DFT results

Calculations on CoCu in Cmmm, No. 65 with PET-OMat-S (machine-learned potential) yield a volume of 11.4 Å³/atom.

With PBE, we obtain for GaAl3N4 in P3m1, No. 156 (ε_biax = -1% in the (0001) plane) a volume of 10.9 Å³/atom.

With r2SCAN, we obtain for CdHgSTe in R3m, No. 160 (ε_biax = +3% in the (0001) plane) a volume of 31.5 Å³/atom.

With PBE+D3(BJ), we obtain for TaW3S6Te2 in P-6m2, No. 187 (ε_biax = +1.5% in the (0001) plane) a volume of 19.7 Å³/atom.

With CHGNet 0.3.0 (machine-learned potential), we obtain for YbReMnSb2 in P3m1, No. 156 (at a pressure of 4 GPa) (remark: doubtful: it relaxed to a cell whose proportions differ from the given one's by over 8%) a volume of 21.5 Å³/atom.

With PET-OMat-S (machine-learned potential), we obtain for orthorhombic LaScO3 a volume of 13.6 Å³/atom. As measured, it has a volume of 13.31 Å³/atom (diffraction).

With WC, we obtain for Sr2BiTaO6 in Pmm2, No. 25 a volume of 16.6 Å³/atom.

With rigid-ion Morse (force field), we obtain for Mg3Al2O6 in R3m, No. 160 a volume of 10.5 Å³/atom.

With PBE, we obtain for FeCl2 in P4_2/mnm, No. 136 (ε_biax = -0.8% in the (001) plane) (remark: not the ground state) a volume of 20.9 Å³/atom. Experimentally, unstrained FeCl2 (R-3m) has a volume of 21.91 Å³/atom (diffraction).

Calculations on GeSSe in P3m1, No. 156 with PBE+D3(BJ) yield a volume of 20.8 Å³/atom.

With PBEsol, we obtain for Si8CGe7 in C2, No. 5 a volume of 19.6 Å³/atom.

With PBE+D4, we obtain for WZ GaAs a volume of 22.7 Å³/atom. In the lab, GaAs (F-43m) shows a volume of 22.59 Å³/atom (diffraction).